Relaxed structures from a DFT study of Br on N's site in AlN (P63mc)

They can include metastable forms and reference structures, such as a clean host or a free molecule. Learned potentials proposed many of the starting structures, and made any amorphous part.

A periodic cell (Al32BrN31, charge -1, atomic moments summing to 0.3 μB), relaxed in r2SCAN with forces of up to 0.28 eV/Å left:
64
Lattice="7.7677 2.6908 -4.9791 -1.5535 8.0724 -4.9791 7.7677 2.6908 4.9791" pbc="T T T"
N 7.842 9.848 -8.052
N 4.642 9.921 -8.04
Al 3.141 8.981 -7.434
Al 6.216 9.088 -7.421
N 7.771 6.395 -5.812
N 4.684 6.272 -5.52
N 3.116 8.952 -5.536
N 6.221 8.966 -5.523
N 9.35 8.952 -5.528
N 10.91 11.657 -5.543
Al 4.718 4.467 -4.966
Al 9.273 7.142 -4.969
Al 0.034 7.214 -4.996
Al 6.264 7.155 -4.981
Al 12.438 12.626 -4.983
Al 3.139 7.174 -4.937
Al 4.657 9.797 -4.917
Al 7.787 9.793 -4.921
Al 10.876 9.88 -4.939
Br 7.801 4.502 -3.778
N 1.675 4.53 -3.051
N 12.318 7.227 -3.064
N 4.648 9.785 -3.062
N 7.78 9.78 -3.066
N 10.827 4.435 -3.014
N 4.744 4.454 -3.021
N 9.251 7.134 -3.014
N 3.156 7.16 -3.043
N 6.25 7.179 -3.044
N 10.855 9.879 -3.044
N 13.89 9.969 -3.046
Al 4.723 6.253 -2.458
Al 10.824 6.253 -2.454
Al 9.333 8.939 -2.455
Al 6.215 8.962 -2.457
Al 3.168 3.594 -2.439
Al 1.611 6.283 -2.446
Al 3.098 8.94 -2.45
Al 12.41 8.996 -2.438
Al 9.274 3.492 -2.212
Al 6.311 3.582 -2.204
Al 7.713 6.307 -2.18
Al 0.015 1.803 -1.022
N 1.664 0.845 -0.832
N 13.899 6.246 -0.822
N 4.66 6.298 -0.558
N 10.892 6.287 -0.56
N 6.219 9.027 -0.567
N 9.367 8.989 -0.57
N 3.076 3.569 -0.542
N 6.106 3.543 -0.291
N 9.443 3.545 -0.299
N 7.779 6.45 -0.251
Al 7.766 4.509 -0.187
Al 3.081 1.757 0.009
Al 4.573 4.521 0.054
Al 10.971 4.521 0.054
Al 9.415 7.246 0.076
Al 6.145 7.274 0.078
N 10.972 4.533 1.912
N 7.769 4.5 1.991
Al 7.771 6.442 2.245
Al 6.092 3.538 2.261
Al 9.448 3.531 2.255
